DFT results

Compound & Space group & System & Theory & Remark & Result & experiment \\
\hline
Sn$_{2}$TiS$_{5}$Se & P3m1 & - & rev-vdW-DF2 & - & energy of formation -0.76 eV per atom & - \\
CuGaO$_{2}$ & Cmc2$_{1}$ & P = 5 GPa & LDA & doubtful & density of states within about 0.2 eV of the Fermi level 0.130 states/eV per atom & - \\
YScSb$_{4}$ & Amm2 & P = 1 GPa & PBE & - & longest distance from Sb to its first shell of neighbours 3.762 Å; change in volume -1.679 % & - \\
Ge3Si3N8 & Imm2 & -1.5% biaxial strain in the (001) plane & PET-MAD-S 1.6 (machine-learned potential) & - & energy relative to the unstrained cell 6.621 meV/atom; mean in-plane stress, positive in tension -8.032 GPa & - \\
Ta$_{2}$WC$_{3}$ & C2/m & P = 10 GPa & PBEsol & - & density of states within about 0.4 eV of the Fermi level 0.350 states/eV per atom & - \\
AuCd$_{4}$CuLi$_{2}$ & R3m, #160 & at the lattice parameters of Li$_{2}$AuAgCd$_{4}$ & PBEsol & - & density of states within about 0.2 eV of the Fermi level 0.288 states/eV per atom & - \\
Pt7Au & Fm-3m & - & PET-OMAD-S (machine-learned potential) & - & shear modulus (Hill average) 41.05 GPa; Young's modulus (Hill average) 116.6 GPa; elastic constant C11 280.0 GPa; elastic constant C12 227.3 GPa; elastic constant C44 55.27 GPa & - \\
GeBiSbTe4 & P2 & +2.4% biaxial strain in the (001) plane & HSE06 & - & calculated smallest direct gap 0.395 eV & unstrained GeBiSbTe4 (trigonal, R-3m): band gap 0.2 eV \\
wurtzite AlSb & P63mc & - & r2SCAN & - & calculated band gap 1.38 eV & AlSb (F-43m): band gap 1.63 eV (300 K, bulk) \\
Cu$_{2}$CrSnS$_{4}$ & I$\bar{4}$2m & - & MACE-MPA-0 (machine-learned potential) & doubtful: it relaxed to a cell whose proportions differ from the given one's by over 8%; without LO-TO splitting & top optical phonon 287 cm⁻¹ & - \\
Ba$_{3}$Sr$_{3}$Sn$_{2}$S$_{2}$ & P$\bar{4}$m2 & - & PBE0 & - & calculated smallest direct gap 0.857 eV & - \\
Ca$_{4}$ZnO$_{5}$ & I4/mmm & -1.5% strain applied along the [001] axis & PBE & - & lattice constant a 3.398 Å; lattice constant c 23.14 Å; density 3.801 g/cm³; mean distance to the nearest neighbour 2.252 Å; shortest distance from O to its first shell of neighbours 2.151 Å; longest distance from O to its first shell of neighbours 2.433 Å & - \\
Sr$_{6}$Ru$_{2}$ZnO$_{12}$ & C2/m & (001) biaxial strain, ε = +1.2% & PBEsol & - & longest distance from Sr to its first shell of neighbours 2.927 Å; strain normal to the (001) plane -0.917 % & - \\
CoZnO2 & R-3m & started as C2/m & PBEsol & - & volume 9.4 Å³ per atom & - \\
Fe & Fm-3m & - & CHGNet 0.3.0 (machine-learned potential) & - & volume 10.7 Å³ per atom & volume 11.58 Å³/atom (diffraction) \\
Sc$_{2}$Ni$_{2}$N$_{3}$Br$_{3}$ & P$\bar{6}$m2 & at the lattice parameters of Sc$_{2}$Ni$_{2}$N$_{3}$Cl$_{3}$ & LDA & - & density of states within about 0.2 eV of the Fermi level 0.323 states/eV per atom; spin polarisation near the Fermi level 38.45 %; largest spin moment on one atom 1.047 μB & - \\
IrRh$_{2}$Sn & I4/mmm & +2.4% strain applied along the [001] axis & PBEsol & - & calculated band gap 0.00 eV & - \\
ordered MoS$_{1.5}$Se$_{0.5}$ & - & atomically thin sheet, biaxially strained in plane by +2.4% & PBEsol & - & energy relative to the unstrained cell 16.04 meV/atom; mean in-plane stress, positive in tension 3.648 N/m & - \\
alpha-LiAlO$_{2}$ & - & (0001) biaxial strain, ε = -0.5% & rigid-ion Morse (force field) & - & volume 7.9 Å³ per atom & unstrained LiAlO2 (P41212): volume 10.43 Å³/atom (345 K, diffraction) \\
ordered Mg$_{0.5}$Zn$_{0.5}$O & R$\bar{3}$m & (0001) biaxial strain, ε = -3% & PBEsol & - & strain normal to the (0001) plane 1.890 % & - \\
Sn$_{7}$ZnO$_{8}$ & Pmm2 & (001) biaxial strain, ε = -1.5% & PET-OMat-S+D3(BJ) (machine-learned potential) & - & energy relative to the unstrained cell 4.027 meV/atom; mean in-plane stress, positive in tension -2.583 GPa & - \\
SnO & - & atomically thin sheet & PBEsol & - & electron affinity 2.55 eV & - \\
B1 AlN & - & - & PW91 & - & mean electron mass 0.39 electron masses & - \\
Li5PS4Cl2 & Amm2 & -0.5% biaxial strain in the (001) plane & r2SCAN & - & volume 18.3 Å³ per atom & - \\